| formula | symmetry | system | functional | remark | result | observed |
|---|---|---|---|---|---|---|
| NiMg₃O₄ | R3̄m, no. 166 | - | r2SCAN+U | the magnetic order is undecided | highest magnetic moment on any atom 1.69 μ_B; spontaneous magnetization 0.31 T; energy of the lowest non-ferromagnetic order relative to the ferromagnetic state 0.0 meV per magnetic atom | - |
| (100) AuTa surface | P4/mmm, no. 123 | - | r2SCAN | - | surface energy γ 2.14 J m⁻² | - |
| Ti₆ON₂ | Pnnm, no. 58 | - | r2SCAN+rVV10 | - | rigidity modulus 119 GPa; E 301 GPa | - |
| (101̄0) AgLiSiF₆ surface | P3̄1c, no. 163 | - | band alignment in G0W0 (on r2SCAN's bands) | - | G0W0 ionization potential 8.83 eV; depth of the G0W0 conduction band minimum below the vacuum level at the most stable surface 1.13 eV | - |
| defect chalcopyrite zinc selenogallate | - | - | r2SCAN+rVV10 | - | volume per atom 23.8 Å³/atom | - |
| zinc-blende InAs | F-43m | - | r2SCAN+rVV10 | - | volume per atom 28.1 Å³/atom | volume 27.79 Å³/atom (diffraction) |
| NiIrGe2 | P21/m | - | r2SCAN | - | formation enthalpy -0.33 eV atom⁻¹ | - |
| (102) Zn₂Pd₂Ba surface | I4/mmm, no. 139 | - | r2SCAN | - | surface energy γ 0.84 J m⁻² | - |
| Nd2Mn4Ir13 | R3m | (0001) surface | r2SCAN | - | surface energy γ 2.13 J m⁻² | - |
| Nb₈Sr₅O₂₄ | Pm3̄m, no. 221 | neutral missing O atom (VO) | r2SCAN | - | total magnetic moment change ΔM upon vacancy formation 0.50 μ_B | - |
| ErAl2Si2 | P-3m1 | - | r2SCAN | - | formation energy E_f of the most favorable swap defect between two different elements 1.47 eV | - |
| (010) Ti₆PrAs₇O₂₄ surface | P1, no. 1 | - | r2SCAN | - | surface energy γ 0.66 J m⁻² | - |